Computed values

1. Al4Co3 (space group R-3m, #166): r²SCAN calculated energy gap 0.00 eV
2. AlInTe3 (space group Cc, #9): DD-r2SCANH with spin-orbit coupling calculated energy gap 1.63 eV
3. LiInS2 (space group Pna21): r2SCAN+rVV10 calculated energy gap 2.74 eV [experimental value: band gap = 3.56 eV (295 K, optical transmittance)]
4. CaV2O6 (space group C2/m): HSE calculated energy gap 4.50 eV
5. O5Sc2Sr2 (space group Pbam, #55): DD-RSH-CAM with spin-orbit coupling calculated energy gap 5.77 eV
6. SbSc5Te4 (space group R-3m, #166): vdW-DF3-opt2 calculated energy gap 0.00 eV
7. Fe2Si2Y (space group I4/mmm, #139): r2SCAN+rVV10 calculated energy gap 0.00 eV
8. GeTe3Y4 (space group R-3m, #166): r²SCAN calculated energy gap 0.00 eV
9. cinnabar-type HgSe (space group P3221, #154): r2SCAN+rVV10 calculated energy gap 1.03 eV [experimental value: HgSe (F-43m): band gap = 0.0 eV (zero-gap material)]
10. Cd2HgMgS4 (space group I-42m, #121): HSE calculated energy gap 2.21 eV
11. SSi (space group Cmcm, #63): B3LYP calculated energy gap 1.58 eV
12. MgO9Sr3Ta2 (space group P-3m1, #164): r²SCAN calculated energy gap 3.85 eV
13. Cu2HgSSe3Si (space group Cm, #8): HSE calculated energy gap 1.08 eV
14. AlO3Sb (space group R-3, #148): HSE06+D3 calculated energy gap 3.68 eV
15. CrF12Na6 (space group P-1, #2): r²SCAN calculated energy gap 0.17 eV
16. CaGe4O9 (space group P321): HSE calculated energy gap 5.12 eV